Computed values

GeBi3SbTe7 in P3m1; DFT (PBE); computed minimum direct energy gap 0.336 eV
SnGeSe4, 2D sheet; HSE06@PBE; computed band gap 0.8 eV
yttrium scandate in P3m1; DFT (PBEsol); ΔHf -3.6 eV atom⁻¹
SbAsN2, sheet; HSE06@PBE; computed band gap 2.7 eV
LuInGa2O6 in R3, +1.6% biaxial strain in the (0001) plane; SCAN; average electron effective mass 0.27 m_0
KInS2 in R-3m; DFT (PBEsol); directional harmonic mean hole mass ⟨1/mh*⟩⁻¹ 0.667 m_0
CrMn2 in Fmmm; DFT (PBEsol); density of electronic states g(E) within roughly 0.2 eV on either side of the Fermi level 1.571 states/eV per atom; average Fermi velocity 2.701 10⁵ m/s; spin polarization P close to the Fermi level 40.75 %; largest local magnetic moment (spin contribution) 0.811 μ_B
TaNbN in P4/nmm; r2SCAN meta-GGA; ΔHf -0.8 eV atom⁻¹
magnesium oxide, +3% biaxial strain in the (111) plane; r2SCAN meta-GGA; average ε∞ 3.044; long-wavelength index of refraction (isotropic average) 1.745; birefringence Δn (ne − no) -0.016 [measured: unstrained MgO (Fm-3m): electronic permittivity 3 (square of refractive index); unstrained MgO (periclase, Fm-3m): refractive index 1.74 (visible light)]
zirconium silicate in I41/amd, -3% uniaxial strain along [110]; DFT (PBE); average lateral strain 1.081 %
Sn3S5Se in Cm, +2.25% shear strain between [100] and [010]; PBE+D3(BJ); average electron effective mass 0.37 m_0
FeCoMnNi in Pmmm, on the lattice of FeCoPdNi; DFT (PBE); net magnetization 1.7 μ_B/atom [measured: unstrained FeCoMnNi (fcc, Fm-3m): saturation moment per atom 0.19 μB (as-cast, not at 0 K)]
half-Heusler ErNiSb in F-43m, -2.25% biaxial strain in the (001) plane, other dimensions held; DFT-LDA; net magnetization 0.9 μ_B/atom
MgSiSb2 in R3m; DFT (PBEsol); atomic volume 30 Å^3/atom
BiFe2AlO6 in R3; MACE-MPA-0 (machine-learned potential); elastic tensor component C44 54.91 GPa; Hill-averaged Poisson ratio 0.328; longitudinal sound speed in the polycrystalline material 6.068 km/s; polycrystalline transverse sound velocity 3.072 km/s; Debye temperature from elastic constants 454.3 K
HgCd3S2Se2 in P3m1, +3% biaxial strain in the (0001) plane, other dimensions held; HSE06@PBE; computed minimum direct energy gap 1.028 eV
RuCrO4 in Pc; PBE+U; a-axis lattice constant 4.451 angstrom; b 5.604 angstrom; c lattice constant 5.081 angstrom; cell angle beta (conventional cell) 91.20 deg
Sc4Ga3BN8 in Pm; DFT (PBE); computed band gap 2.0 eV
AlIn2GaN4 in Cm; DFT (PBE); a-axis lattice constant 12.37 angstrom; b 3.360 angstrom; c lattice constant 5.869 angstrom; density 5.886 g/cm3; average nearest-neighbor distance 1.993 angstrom; cell angle beta (conventional cell) 117.9 deg
VMoGe4 in P21/m, -1% uniaxial strain along [100]; SevenNet-0 (machine-learned potential); strain-induced change in total energy 0.377 meV/atom; longitudinal stress in uniaxial tension (+) or compression (−) -0.776 GPa
RhCu in P-6m2; r2SCAN meta-GGA; net magnetization 0.3 μ_B/atom
wurtzite AlSb in P63mc, -0.5% biaxial strain in the (11-20) plane; SevenNet-l3i5 (machine-learned potential); atomic volume 30 Å^3/atom [measured: unstrained AlSb (F-43m): volume 28.86 Å³/atom (diffraction)]
LaGdO2Se in P3m1; MACE-MPA-0 (machine-learned potential); frequency of the lowest Γ-point optical mode (negative values denote imaginary frequencies) 97.20 cm-1
RuAs4 in P-1; DFT (PBE); directional harmonic mean hole mass ⟨1/mh*⟩⁻¹ 0.548 m_0